Simulation summary

At the CHGNet 0.3.0 (machine-learned potential) level, Sn₅SSeTe₃ (I4mm, No. 107) (+2% (110) biaxial strain) shows a cell volume per atom of 31.5 Å^3/atom.
According to DFT (PBE), RbN₂ (I4/mmm, No. 139) has a cell volume per atom of 22.3 Å^3/atom.
According to PET-MAD-S 1.6 (machine-learned potential), Zn₆CdSe₃Te₄ (R3m, No. 160) (+3% (0001) biaxial strain) has a cell volume per atom of 28.0 Å^3/atom.
At the PET-OMat-S+D3(BJ) (machine-learned potential) level, Mo₄S₄SeTe₃ (Pm, No. 6) (+1% (001) biaxial strain) shows a cell volume per atom of 21.0 Å^3/atom.
At the DFT (PBE) level, Ni₉Ca₅P₇ (P6̄, No. 174) shows a cell volume per atom of 15.5 Å^3/atom.
According to DFT (PBEsol), In₃GaSbBi₃ (Pmm2, No. 25) (+0.5% uniaxial strain parallel to [100]) has a cell volume per atom of 27.9 Å^3/atom.
At the SevenNet-0 (machine-learned potential) level, TaScCa₂O₆ (P4/mmm, No. 123) shows a cell volume per atom of 13.2 Å^3/atom.
At the PBE+D3(BJ) level, MoWSe₄ (P2₁/m, No. 11) (+1.2% uniaxial strain parallel to [100]) shows a cell volume per atom of 20.4 Å^3/atom.
According to DFT (PBEsol), SiO₂ (Ima2, No. 46) (-0.75% uniaxial strain parallel to [100]) has a cell volume per atom of 18.2 Å^3/atom. As measured, unstrained SiO2 (P3221) has a volume of 12.56 Å³/atom (diffraction).
According to RPBE, PdSb (F4̄3m, No. 216) has a cell volume per atom of 28.0 Å^3/atom. Measurements on PdSb (P63/mmc) find a volume of 20.10 Å³/atom (diffraction).
According to MACE-MPA-0 (machine-learned potential), CoFeO₂ (P3m1, No. 156) (+0.75% uniaxial strain parallel to [0001]) has a cell volume per atom of 10.7 Å^3/atom.
According to DFT-LDA, LaY (R3m) has a cell volume per atom of 32.2 Å^3/atom.
At the PET-OMat-S (machine-learned potential) level, AlVC2 (P3m1) (-1% biaxial strain in the (0001) plane) shows a cell volume per atom of 11.2 Å^3/atom.
According to DFT (PBE), InAgPdRe (F4̄3m, No. 216) (pressurized to 4 GPa) has a cell volume per atom of 17.0 Å^3/atom.
According to EAM (force field), Pt₉Fe (P6̄m2, No. 187) has a cell volume per atom of 14.7 Å^3/atom.
At the PET-OMat-S (machine-learned potential) level, Ni₂ZnO₄ (Cmcm, No. 63) (remark: not the ground state) shows a cell volume per atom of 9.4 Å^3/atom.
At the DFT (PBE) level, Sn2SbTaO6 (P4/mmm) (at 8 GPa) shows a cell volume per atom of 13.6 Å^3/atom.
According to MACE-MPA-0 (machine-learned potential), PtNbS₂Se₂ (Imm2, No. 44) has a cell volume per atom of 21.7 Å^3/atom.
At the MACE-MPA-0+D3(BJ) (machine-learned potential) level, Hf₄SSe₇ (Cm, No. 8) (-2.4% (100) biaxial strain) shows a cell volume per atom of 22.7 Å^3/atom.
At the LAK level, ZrP (Fm3̄m, No. 225) (pressurized to 7.5 GPa) shows a cell volume per atom of 18.0 Å^3/atom. Experimentally, ZrP (Fm-3m) at ambient pressure has a volume of 18.30 Å³/atom (diffraction).
According to DFT (PBEsol), hexagonal ReB₂ (pressurized to 3 GPa) has a cell volume per atom of 8.9 Å^3/atom. In experiments on ReB2 (P63/mmc) at ambient pressure, the volume is 9.08 Å³/atom (diffraction).
At the r2SCAN meta-GGA level, Zn₃Cd₂S₃Se₂ (R3m, No. 160) (+1.5% uniaxial strain parallel to [0001]) shows a cell volume per atom of 23.3 Å^3/atom.
According to PBE+D3(BJ), zinc-blende GaP (F-43m) has a cell volume per atom of 20.2 Å^3/atom. Experimentally, it has a volume of 20.24 Å³/atom (diffraction).
According to r2SCAN meta-GGA, Mo₂GaLiO₈ (P1̄, No. 2) (-1.2% (010) biaxial strain) has a cell volume per atom of 12.8 Å^3/atom. As measured, unstrained Mo2GaLiO8 (P-1) has a volume of 12.93 Å³/atom (293 K, diffraction).
According to optB88-vdW, Mg₄Se₃S (Pm3̄m, No. 221) has a cell volume per atom of 20.4 Å^3/atom.
According to PBE+D3, GaBaLiP₂ (I4̄m2, No. 119) (+2% uniaxial strain parallel to [001]) has a cell volume per atom of 21.3 Å^3/atom.
At the DFT (PBEsol) level, In₂ZnGeO₆ (P6̄m2, No. 187) shows a cell volume per atom of 11.9 Å^3/atom.
At the r2SCAN meta-GGA level, Ti₂SiGeO₈ (Imm2, No. 44) shows a cell volume per atom of 9.5 Å^3/atom.
According to DFT (PBEsol), Mn₂Y₂O₇ (Fd3̄m, No. 227) has a cell volume per atom of 10.9 Å^3/atom. As measured, it has a volume of 11.03 Å³/atom (diffraction).
At the rev-vdW-DF2 level, TaWSe₂Te₂ (P6̄m2, No. 187) (+0.8% uniaxial strain parallel to [11̄00]) shows a cell volume per atom of 23.9 Å^3/atom.
At the spline MEAM (force field) level, Si clathrate VIII (pressurized to 2 GPa) shows a cell volume per atom of 21.4 Å^3/atom. In experiments on Si (Fd-3m) at ambient pressure, the volume is 20.02 Å³/atom (298 K, diffraction).
According to DFT (PBE), Mn₂NCl (P3m1, No. 156) has a cell volume per atom of 13.3 Å^3/atom.